Calculated properties

[r²SCAN] (1 0 0) GaFe5 surface [C2/m, #12], 10.4 Å thick layer: calculated energy band gap = 0.0 eV
[HISS] (1 0 0) SnPd2BaSb surface [P4/nmm, #129], 4.7 Å thick layer: calculated energy band gap = 0.0 eV
[HSE06] Zn2TiMg [Fm-3m, #225]: calculated energy band gap = 0.0 eV
[HSE06] Hf3ZrC2N2 [R3m]: calculated energy band gap = 0.0 eV
[MVS] Au3PtB4 [C222, #21]: calculated energy band gap = 0.0 eV
[HISS] NiPdCaP2 [I-4m2, #119]: calculated energy band gap = 0.0 eV
[HISS] (1 0 0) NiPt2Fe surface [I-4m2, #119], 7.4 Å thick layer: calculated energy band gap = 0.0 eV
[HSE06] (1 1 0) SnPdScLi surface [F-43m, #216], 4.6 Å thick layer: calculated energy band gap = 0.4 eV
[r²SCAN+D3(BJ)-ATM] Mo2Ti2NbS10 [Cm, #8], 2D slab, 1 layer thick: calculated energy band gap = 0.0 eV
[HSE03+SOC] TlHg [Pm-3m, #221]: calculated energy band gap = 0.0 eV
[optB86b-vdW] (11-20) Al3Cu surface [R-3m, #166], 4.2 Å thick layer: calculated energy band gap = 0.0 eV
[HSE06] (1 0 0) Co3RhMn4 surface [I4/mmm, #139], 8.1 Å thick layer: calculated energy band gap = 0.0 eV
[HSE06] (0 1 0) Ga5PAs3Sb surface [Imm2, #44], 4.0 Å thick layer: calculated energy band gap = 1.7 eV
[PBEsol] Sc3Ga5N8 [I-4m2]: calculated energy band gap = 2.1 eV
[rev-vdW-DF2] (0001) InRuMg2 surface [P63/mmc, #194], 16.7 Å thick layer: calculated energy band gap = 0.0 eV
[DD-r²SCANH] ScInN2 [Pmc21]: calculated energy band gap = 3.1 eV
[r²SCAN] (0 0 1) strontium chromate surface [I41/a, #88], 9.2 Å thick layer: calculated energy band gap = 2.7 eV [expt.: bulk SrCrO4 (monazite-type, P21/c): band gap = 2.45 eV (optical absorption)]
[HSE06] (1 0 0) Sc3Si surface [Pnma, #62], 10.7 Å thick layer: calculated energy band gap = 0.0 eV
[HSE06] AgLiC2 [P-6m2, #187]: calculated energy band gap = 2.4 eV
[HSE12s] Ag3Al, (11-20) film, about 9 Å thick: calculated energy band gap = 0.0 eV
[BEEF-vdW] Sn5GeSe6 [C2/m], (010) surface, 6.2 Å film: calculated energy band gap = 0.0 eV
[rev-vdW-DF2] TiZrHf2S8 [Pm, #6]: calculated energy band gap = 0.4 eV
[HSE06+D3] magnesium telluride [R-3m, #166], 2D slab, 4L: calculated energy band gap = 3.0 eV [expt.: bulk MgTe (F-43m): band gap = 3.6 eV]
[HISS+SOC] (0 1 0) MoTa surface [C2/m, #12], 4.5 Å thick layer: calculated energy band gap = 0.0 eV